Simulation summary

Compound	Space group	Case	Functional	Remark	Result	experiment
Mo4CrFe3Pt8	P4/mmm	-	r²SCAN	-	shear modulus 127 GPa; Young's modulus 325 GPa	-
Al₂Te₅Ti	C2/m, no. 12	-	r2SCAN+rVV10	the magnetic order is undecided	net magnetic moment 0.0 μB/atom	-
CaNdNi₆	R3m, no. 160	-	r²SCAN	-	formation energy -0.2 eV/atom	-
cubic spinel GeO₄Zn₂	Fd3̄m, no. 227	without spin polarization	r²SCAN	-	volume 10 Å³/atom	GeO4Zn2 (R-3): volume = 13.41 Å³/atom (diffraction)
Ag₂O₆PaSb	R3, no. 146	-	HSE06	-	calculated band gap 2.9 eV	-
L12 Fe₃Ge	-	-	r2SCAN+rVV10	-	volume 12 Å³/atom	Fe3Ge (P63/mmc): volume = 12.21 Å³/atom (diffraction)
As₂Be₄S	P4̄m2, no. 115	-	r2SCAN+rVV10	-	formation energy -0.5 eV/atom	-
CoRu3	P63/mmc	-	r²SCAN	-	largest atomic moment 1.34 μB; magnetisation 0.00 T; size of the spin polarisation at Fermi level 0.00 %; lead of parallel spins over the best other order -36 meV per magnetic atom	-
MoO₆SbSc	P1̄, no. 2	-	r²SCAN	-	formation energy -2.4 eV/atom	-
D019 Mg₃Sn	-	-	r²SCAN	-	formation energy -0.1 eV/atom	-
Y6RhO12	R-3	-	r²SCAN	-	net magnetic moment 0.0 μB/atom	-
SbBrCl6	C2/m	-	G0W0@r2SCAN (with r2SCAN's spin-orbit coupling added)	-	calculated least direct gap by G0W0 with spin-orbit coupling 3.66 eV; calculated excess of the least direct gap over the band gap by G0W0 with spin-orbit coupling 0.11 eV	-
CaF₇NiY	P2₁, no. 4	-	r2SCAN+U	-	volume 13 Å³/atom	-
Zr3Fe3Ga2Si	P-62m	-	r²SCAN	-	volume 16 Å³/atom	-
WNF	I41/a	-	r²SCAN	-	net magnetic moment 0.0 μB/atom	-
MoNiP2	P-3m1	-	r2SCAN+rVV10	-	density 6.77 g/cm³; cohesive energy 5.10 eV/atom; states at Fermi level 0.244 per eV per atom	-